| Formula | Symmetry | Case | Functional | Remark | Result | measured |
|---|---|---|---|---|---|---|
| Mn₂O₃ | R3 | - | r²SCAN+U | - | ρ_calc 5.22 g cm⁻³; decomposition energy (negative if stable) 57 meV atom⁻¹; DOS(EF) 0.12 per eV per atom | Mn2O3 (α, Ia-3): density = 4.89 g/cm³ (298 K) |
| LiYCo₄ | F4̄3m | - | r2SCAN | - | net magnetic moment μ 0.97 μ_B/atom | - |
| Mo₇O(P₂O₇)₆ | Amm2 | - | r²SCAN+U | the magnetic order is undecided | maximum magnetic moment on an individual atom 1.67 Bohr magnetons; μ_0M_s 0.19 T | - |
| V6PdHg | Pm-3 | - | r2SCAN | - | net magnetic moment μ 0.00 μ_B/atom | - |
| LaMn₂SiP | I4mm | - | r2SCAN | - | maximum magnetic moment on an individual atom 3.45 Bohr magnetons; μ_0M_s 0.00 T; absolute value of the spin polarization at EF 0.0 %; energy gain of the FM state over the most stable alternative spin configuration -150.7 meV per magnetic atom | - |
| UCo2BeSi | P4/nmm | no spin | r2SCAN | - | compression modulus 175 GPa | - |
| Fe₃AuB₂ | P6/mmm | - | r2SCAN | - | ρ_calc 9.81 g cm⁻³; decomposition energy (negative if stable) 295 meV atom⁻¹; atomization energy per atom 4.88 eV per atom; DOS(EF) 0.72 per eV per atom | - |
| K₂SiO₃ | Cmc2₁ | - | PBE | - | formation energy per atom -2.31 eV per atom | K2SiO3 (phase not stated): formation enthalpy = -1545.1 kJ/mol (298 K) |
| β-NaFeO2-type CdGeN₂ | - | - | r²SCANh | - | mean atomic volume 13.0 Å³ per atom | - |
| Tl₃BiO₃ | P31m | - | rev-vdW-DF2 | - | mean atomic volume 26.4 Å³ per atom | - |
| Heusler Pd₂MnAl | - | - | r2SCAN | the magnetic order is undecided | net magnetic moment μ 1.09 μ_B/atom | - |
| CsHgCl | P6₃/mmc | - | HSE06 | - | calculated electronic band gap 2.71 eV | - |
| Ag₃Ti₂F₁₄ | C2/m | - | r²SCAN+U | the magnetic order is undecided | maximum magnetic moment on an individual atom 0.47 Bohr magnetons; μ_0M_s 0.03 T | - |
| cubic antiperovskite Sr₃AsN | - | - | PBE | - | calculated electronic band gap 0.45 eV | - |
| Bi₂₅O₂₄Cl₂₇ | Pm | - | r²SCAN+rVV10 | - | formation energy per atom -1.48 eV per atom | - |
| CrSi₂ | I4/mmm | - | PBE | - | modulus of elasticity in shear 171 GPa; E 398 GPa | CrSi2 (P6222): shear modulus = 147 GPa, Young's modulus = 354.6 GPa (single crystal) |
| K₂AgAsSe₄ | I4̄2m | element: Ag | PBEsol, harmonic | - | one-dimensional root mean square displacement of silver atoms at 298 K (PBEsol) 0.228 Å | - |
| MgScS₂ | P3̄m1 | - | r2SCAN | - | calculated electronic band gap 0.00 eV | - |
| Hg2MnI6 | P42/nmc | - | r²SCAN+U+rVV10 | - | maximum magnetic moment on an individual atom 4.51 Bohr magnetons; μ_0M_s 0.00 T; energy gain of the FM state over the most stable alternative spin configuration -30 meV per magnetic atom | - |
| SrNi2O4Br | P21/m | - | r2SCAN | - | formation energy per atom -1.59 eV per atom | - |
| C15 CeAl₂ | - | - | r2SCAN | - | maximum magnetic moment on an individual atom 0.94 Bohr magnetons; absolute value of the spin polarization at EF 39 % | ordered moment = 0.89 μB (for Ce, maximum value in modulated-moment structure) |
| Cu₂GeS₃ | Cmc2₁ | - | HSE06 | - | calculated electronic band gap 1.50 eV | Cu2GeS3 (Cc): band gap = 1.59 eV (exciton photoluminescence) |
| BaBi2S4 | R-3m | - | r²SCAN+rVV10 | - | ρ_calc 5.84 g cm⁻³; decomposition energy (negative if stable) 138 meV atom⁻¹; atomization energy per atom 3.75 eV per atom | - |
| MgCu2-type SrAl₂ | Fd3̄m | - | r2SCAN | - | compression modulus 52 GPa | - |
| Bi₂Se₃ | Pnma | - | HSE06+D3 | - | mean atomic volume 26.7 Å³ per atom | volume = 28.11 Å³/atom (diffraction) |
| Sc3OsBe3Si2 | P-62m | - | r2SCAN | - | ρ_calc 5.07 g cm⁻³; atomization energy per atom 4.99 eV per atom; DOS(EF) 0.572 per eV per atom | - |
| CsAgRu2O6 | P-31m | - | r²SCAN+rVV10 | - | net magnetic moment μ 0.00 μ_B/atom | - |
| PdRhSe2I2 | C2/m | - | r²SCAN+rVV10 | - | exfoliation energy normalised by in-plane area 14.8 meV Å⁻² | - |
| Mg2ScRuO6 | Pc | - | r2SCAN | - | formation energy per atom -2.51 eV per atom | - |
| EuAl₂Sb₂O₇ | R32 | - | r2SCAN | - | compression modulus 61 GPa | - |
| Sc2NpSe6 | Cmcm | - | r2SCAN | - | mean atomic volume 22.8 Å³ per atom | - |
| AlSbOF₆ | C2/m | - | HSE06 | - | calculated electronic band gap 5.12 eV | - |